* ordered PbSe0.5Te0.5 [R-3m]: DFT-PBE average volume per atom 32.4 Å³ per atom
* hafnium dioxide [Pca21], +1% isotropic strain within the (001) plane: PET-OMat-S (machine-learned potential) average volume per atom 11.4 Å³ per atom; vs experimental value: unstrained HfO2 (P21/c): volume = 11.53 Å³/atom (diffraction)
* Fe4Co2PtNi [Amm2], uniaxial strain ε = -1.2% along [100]: EAM (force field) (remark: doubtful: it relaxed to a cell whose proportions differ from the given one's by over 8%) average volume per atom 11.4 Å³ per atom
* Zr4CBi4 [I4/mmm]: DFT-PBEsol average volume per atom 31.5 Å³ per atom
* LN [C2/m], uniaxial strain ε = +0.8% along [100]: MACE-MPA-0 (machine-learned potential) average volume per atom 12.7 Å³ per atom; vs experimental value: unstrained LiNbO3 (R3c): volume = 10.62 Å³/atom (293 K, diffraction)
* SnHfO2S [P4/mmm], under 6 GPa pressure: DFT-PBE average volume per atom 16.8 Å³ per atom
* Sn2Ge5C [R3m]: PET-OMat-S (machine-learned potential) average volume per atom 23.4 Å³ per atom
* scandium(III) oxide [R-3c], uniaxial strain ε = +1% along [0001]: DFT-PBEsol average volume per atom 11.6 Å³ per atom; vs experimental value: unstrained Sc2O3 (Ia-3): volume = 11.89 Å³/atom (296 K, diffraction)